Nb₂InC (niobium indium carbide) [R3m] was studied in r2SCAN, where its electrons per atom (filled shells, Nb 4d) equals 4.1, its band centre from the Fermi level (filled shells, Nb 4d) equals -3.07 eV, its electrons per atom (filled shells, In 5s) equals 1.1, its band centre from the Fermi level (filled shells, In 5s) equals -5.96 eV, its electrons per atom (filled shells, In 5p) equals 2.1 and its band centre from the Fermi level (filled shells, In 5p) equals -3.29 eV. Pt₂Pd₉Rh [P4/mmm] was studied in r2SCAN, where its bulk modulus equals 199 GPa. C7H14INaO6 [C2221] was studied in r2SCAN+rVV10, where its electrons per atom (filled shells, I 5p) equals 5.6 and its band centre from the valence band top (filled shells, I 5p) equals -0.37 eV. Within r2SCAN, PtV₂Nb [P4₂/mmc] is found to have a net moment of 0.00 μB per atom. Within r2SCAN, InAgKF₆ [C2] is found to have a mean spins with what they induce (Ag) of 1 μB. Within r2SCAN, PtRh₆Ni [P4/mmm] is found to have a states at the Fermi level of 1.18 per eV per atom. Within r2SCAN, Pd2Cu5Au [I4/mmm] is found to have a mean Bader basin volume (Pd) of 15.7 Å³, a mean Bader basin volume (Cu) of 11.4 Å³ and a mean Bader basin volume (Au) of 17.2 Å³. C3H4N4 [P21/c] was studied in r2SCAN+rVV10, where its energy above hull equals 246 meV/atom, its cohesive energy equals 4.66 eV/atom and its density equals 1.59 g/cm³. NaP₇ [I4₁/acd] was studied in r2SCAN, where its energy of formation equals -0.21 eV per atom. Within r2SCAN, PbSr₆O₈ [Fm-3m] is found to have an electrons per atom (filled shells, Pb 6s) of 1.0, a band centre from the valence band top (filled shells, Pb 6s) of -6.08 eV, an electrons per atom (filled shells, Pb 6p) of 1.0, a band centre from the valence band top (filled shells, Pb 6p) of -2.36 eV, an electrons per atom (filled shells, O 2p) of 5.3 and a band centre from the valence band top (filled shells, O 2p) of -0.85 eV. V₂RbSbO₈ [Pnma] was studied in r2SCAN, where its mean Bader charge (Rb) equals 0.90 e, its mean Bader charge (V) equals 2.28 e, its mean Bader charge (Sb) equals 3.19 e and its mean Bader charge (O) equals -1.08 e. AgBS₂ [P2₁] was studied in r2SCAN, where its bulk modulus equals 35 GPa. CrI3 [R-3] was studied in HSE06, where its sizes of the largest moments within atomic spheres (Cr) equals 3.19 μB. In experiments on it, the ordered moment is 3 μB (for Cr, 4 K, neutron powder diffraction). Within r2SCAN+rVV10, Ba2La4Sb3O2 [I4/mmm] is found to have a shear modulus of 29.5 GPa, a Young's modulus of 75.2 GPa, a Poisson ratio of 0.28, a density of 6.12 g/cm³, a hydrostatic bulk modulus of 55.2 GPa and a universal anisotropy index of 0.28. IrRhCa₂Ge₂ [Ibam] was studied in r2SCAN, where its electrons per atom (filled shells, Ge 4p) equals 3.3 and its band centre from the Fermi level (filled shells, Ge 4p) equals -3.41 eV. AuCs₂H₅ [I4mm] was studied in r2SCAN+SOC, where its valence spin splitting equals 3 meV and its conduction spin splitting equals 0.00 meV.